{"formula": "Zn2SeO", "sg": "P-4m2", "xc": "DFT-PBEsol", "volume per atom [Å³ per atom]": 16.5}
{"formula": "ordered GeS0.5Se0.5", "sg": "P2_1/m", "case": "sheet, 1-layer slab", "measured": "bulk GeS0.5Se0.5 (alloy, Pnma): smallest direct gap 1.38 eV (polarised absorption and photoreflectance)", "xc": "HSE06@PBE", "calculated direct band gap [eV]": 1.907}
{"formula": "BiYSSe2", "sg": "R3m", "case": "sheet, 2-layer-thick film", "xc": "PBE+D3(BJ)", "remark": "doubtful", "conduction band minimum below the vacuum level [eV]": 4.19}
{"formula": "Hf3S5Se", "sg": "Cm", "case": "sheet, 1 layer", "measured": "bulk Hf3S5Se (alloy, P-3m1): band gap 1.73 eV (300 K, optical absorption edge)", "xc": "GLLB-SC", "calculated direct band gap [eV]": 2.088}